DFT results

| formula | space group | system | measured | method | remark | result |
|---|---|---|---|---|---|---|
| ordered Mg0.5Zn0.5O | Cm, monoclinic | Cm ordering, 54% unlike pairs | - | r2SCAN+D4 | doubtful: it includes the strain energy of another functional's geometry | ΔEf -2.33 eV/atom |
| MnF2 (manganese(II) fluoride) | P4_2/mnm, tetragonal | at the lattice parameters of NiF2 | unstrained MnF2 (rutile, P42/mnm): ordered moment = 5 μB (for Mn) | GGA-PBE | doubtful: it relaxed to a cell whose proportions differ from the given one's by over 8% | maximum spin magnetic moment on a single atom 4.364 μ_B |
| PtS2 (platinum disulfide) | P-3m1, trigonal | -1.6% isotropic strain within the (0001) plane | PtS2 (P-3m1): highest zone-centre phonon = 343 cm⁻¹ (film, Raman) | PBE+D3(BJ) | without LO-TO splitting | highest phonon wavenumber at q = 0 (without LO–TO splitting) 338 cm⁻¹ |
| ordered Ge0.5Si2.5N4 | Pm, monoclinic | - | - | rev-vdW-DF2 | - | calculated band gap 3.99 eV |